DFT results

Task: estimate the PBE result for LiF (at a pressure of 7.5 GPa).
Answer: volume 7.8 Å³/atom
When LiF (Fm-3m) at ambient pressure is measured, the volume is 8.17 Å³/atom (diffraction).

Task: estimate the GLLB-SC result for a sheet of HfZrS2Se2 (+3% biaxial strain in its plane).
Answer: computed smallest direct gap 2.136 eV

Q: What does r²SCAN give for famatinite Cu3SbS4 ((100) biaxial strain, ε = -3%)?
A: The volume is 18.9 Å³/atom.
In the lab, unstrained Cu3SbS4 (I-42m) shows a volume of 19.49 Å³/atom (diffraction).

Q: What does PBE give for ordered Li0.5Na0.5Br (No. 123)?
A: The volume is 23.9 Å³/atom.

Q: What does PET-OMAD-S+D3(BJ) (machine-learned potential) give for Zn3Bi2S2Cl8 (No. 12)?
A: The lowest optical phonon at the zone centre (negative if imaginary) is -52.29 cm⁻¹.

Q: What does revPBE+D3(BJ) give for AlB3N4 (No. 44) (at a pressure of 2 GPa)?
A: The electron effective mass is 0.55 m_e.

Q: What does HSE03 give for a sheet of GaP?
A: The electron affinity is 3.71 eV.

Q: What does PET-OMat-S (machine-learned potential) give for rock-salt YS (Fm-3m) (at 1 GPa)?
A: The volume is 20.9 Å³/atom.
Experimentally, YS (Fm-3m) at ambient pressure has a volume of 20.65 Å³/atom (diffraction).

Task: estimate the revPBE result for ZrN (P63/mmc) (started as NiAs type).
Answer: density of states within about 0.4 eV of the Fermi level 0.368 states/eV per atom

Q: What does GLLB-SC give for ordered W0.5Mo0.5SSe (No. 187) ([1-100] axis strained uniaxially by -0.5%)?
A: The computed band gap is 0.79 eV.
When W0.5Mo0.5SSe (alloy, P63/mmc) is measured, the optical gap is 1.74 eV (nanostructure, UV-Vis absorbance).

Task: estimate the PBEsol result for ordered Sn0.5Ge2.5Pb2 (No. 44).
Answer: computed band gap 0.00 eV

Task: estimate the rev-vdW-DF2 result for Nb2VRe (No. 10) ([010] axis strained uniaxially by -1%).
Answer: density of states within about 0.2 eV of the Fermi level 0.740 states/eV per atom and mean Fermi velocity 5.207 10⁵ m/s